Calculated properties

Ga3Al9O16N2 (space group P1), far pair / DFT (PBEsol) / lattice constant a: 6.399 Å / lattice constant b: 7.423 Å / lattice constant c: 7.521 Å / shortest distance between the two N atoms: 4.668 Å
TaMoCN (space group P-6m2), B substitutional on C, 25% B / r2SCAN meta-GGA / lattice constant a: 2.950 Å / lattice constant c: 11.55 Å / mean distance from the doped site to its 6 nearest neighbours: 2.283 Å / change in volume per atom: 1.191 %
211 MAX phase Nb₂AlC, Hf substitutional on Nb, 1 in 16 / r2SCAN meta-GGA / lattice constant a: 3.109 Å / lattice constant c: 14.00 Å / mean distance from the doped site to its 3 nearest neighbours: 2.229 Å / change in volume per atom: 0.629 %
BaSrZrTiO6 (space group F-43m) / r2SCAN meta-GGA / lattice constant a: 8.122 Å
YGa3 (space group P63/mmc) / DFT (PBEsol) / lattice constant a: 6.217 Å / lattice constant c: 4.475 Å / density: 6.610 g/cm³ / mean distance to the nearest neighbour: 2.811 Å / shortest distance between two atoms: 2.750 Å
Na₄AsBr (space group I4/mmm), Te substitutional on Br, 1 in 4 / DFT (PBE) / lattice constant a: 6.853 Å / lattice constant c: 7.674 Å / mean distance from the doped site to its 8 nearest neighbours: 3.092 Å / change in volume per atom: 2.726 %
HfTiSi2O8 (space group I-4m2), N substituting for O (site 2 of 2), 1 in 24 / DFT (PBE) / lattice constant a: 6.518 Å / lattice constant c: 5.988 Å / mean distance from the doped site to its nearest neighbour: 1.734 Å / change in volume per atom: 0.564 %
InAlO3 (space group C2/m) / DFT (PBEsol) / lattice constant a: 12.84 Å / lattice constant b: 3.175 Å / lattice constant c: 5.927 Å / density: 5.318 g/cm³ / mean distance to the nearest neighbour: 1.848 Å / β of the conventional cell: 101.2 °
chalcopyrite silver aluminum selenide / DFT (PBEsol) / lattice constant a: 5.908 Å / lattice constant c: 11.04 Å [experimental value: a = 5.968, c = 10.77 Å (chalcopyrite, 298 K)]
ScSbSeTe₂ (space group R3m) / PBE+D3(BJ) / lattice constant a: 4.078 Å / lattice constant c: 29.31 Å
Ge₁₁Si (space group P1), Al substitutional on Ge (site 3 of 11), 1 in 22 / DFT (PBEsol) / lattice constant a: 4.012 Å / lattice constant b: 6.910 Å / lattice constant c: 10.63 Å / mean distance from the doped site to its 4 nearest neighbours: 2.458 Å / change in volume per atom: 0.363 %
iridium(III) bromide (space group C2/m) / r2SCAN+D3(BJ) / lattice constant a: 6.361 Å / lattice constant b: 11.02 Å / lattice constant c: 6.343 Å / density: 6.798 g/cm³ / mean distance to the nearest neighbour: 2.491 Å / β of the conventional cell: 108.4 ° [experimental value: a = 6.3, b = 10.98, c = 6.34 Å (X-ray diffraction, on the paper's own axes), density 6.82 g/cm³ (monoclinic, 298 K)]